Computed values

1. Mn2CoZn (space group No. 99): LAK magnetic moment per atom 2.21 μB per atom
2. FeRh3Al2 (space group No. 123): r2SCAN magnetic moment per atom 0.73 μB per atom
3. stannite Ag2CoSnS4: AM05 (remark: not the ground state) magnetic moment per atom 0.37 μB per atom
4. Ti2FeCoAl8 (space group I4/mmm), on the lattice of Mn2FeCoAl8: r2SCAN magnetic moment per atom 0.06 μB per atom
5. L21 VCo2Al: r2SCAN magnetic moment per atom 0.50 μB per atom [measured: saturation moment per atom = 0.412 μB (L2_1/B2, partial B2 disorder)]
6. Li2ReBr6 (space group No. 148): r2SCAN+rVV10 (remark: not the ground state) magnetic moment per atom 0.33 μB per atom
7. BaSrRhNiO6 (space group No. 216): AM05 (remark: doubtful: the run may have ended in a false, metastable or unconverged electronic or spin state) magnetic moment per atom 0.00 μB per atom
8. CoAl2 (space group Fm-3m), on the lattice of PtAl2: vdW-DF-C09 magnetic moment per atom 0.00 μB per atom
9. TiCo2In (space group Fm-3m), on the lattice of HfCo2In: PBEsol magnetic moment per atom 0.26 μB per atom
10. RuCoPbO6 (space group No. 149), under 6 GPa pressure: PBEsol magnetic moment per atom 0.11 μB per atom
11. PtCuNi2 (space group No. 123): WC magnetic moment per atom 0.26 μB per atom
12. infinite-layer LaNiO2, biaxial ε∥ = -1.6%, (001) plane: LDA+U (remark: doubtful) magnetic moment per atom 0.22 μB per atom
13. 1T-chromium ditelluride (space group No. 164): LDA (VWN) magnetic moment per atom 0.81 μB per atom [measured: saturation moment per atom = 0.5667 μB]
14. Fe5Sn (space group No. 65): r2SCAN+rVV10 magnetic moment per atom 2.23 μB per atom
15. 1T-vanadium diselenide: HSEsol magnetic moment per atom 0.34 μB per atom
16. Ni8Sn (space group No. 139), biaxial ε∥ = +3%, (001) plane: PBEsol magnetic moment per atom 0.27 μB per atom
17. LuNiGa (space group P-6m2), on the lattice of LaNiGa: PBEsol magnetic moment per atom 0.00 μB per atom
18. VPb2I6 (space group No. 12): r2SCAN+rVV10 magnetic moment per atom 0.33 μB per atom
19. MnV2 (space group No. 141): WC magnetic moment per atom 0.52 μB per atom
20. FePdPt2 (space group No. 123), +1.5% axial strain along [110] at fixed cross-section: r2SCAN magnetic moment per atom 1.17 μB per atom
21. Ni3Si (space group I4/mmm), on the lattice of Ni3Ge: r2SCAN magnetic moment per atom 0.00 μB per atom
22. Mo2Ru3Ni (space group No. 187), [11-20], [1-100] shear strain component = +6.75%: PBEsol magnetic moment per atom 0.00 μB per atom
23. Ni4MnCu3 (space group No. 42): r2SCAN+rVV10 magnetic moment per atom 0.77 μB per atom
24. Sr2Fe2OS2Br2 (space group I4/mmm): HSE12 magnetic moment per atom 0.89 μB per atom
25. CsNdO2 (space group No. 166), under 8 GPa pressure: r2SCAN+SOC magnetic moment per atom 0.75 μB per atom
26. Ag2AuCoO4 (space group Pm), on the lattice of Na2AuCoO4: r2SCANh magnetic moment per atom 0.00 μB per atom
27. GdIr3Pt2 (space group No. 65): PBEsol magnetic moment per atom 1.15 μB per atom
28. Rh2Cu3 (space group I4/mmm): r2SCAN+D3(BJ)-ATM (remark: doubtful) magnetic moment per atom 0.34 μB per atom
29. Y2Mn4SnSi3 (space group No. 38): PBEsol magnetic moment per atom 0.71 μB per atom
30. SrVF6 (space group No. 166): r2SCAN magnetic moment per atom 0.12 μB per atom
31. NaRhF6 (space group R-3): PBEsol+SOC magnetic moment per atom 0.25 μB per atom
32. TiFe2Sn (space group No. 225), in the TiRu2Sn lattice: v2-sregTM (remark: doubtful) magnetic moment per atom 0.72 μB per atom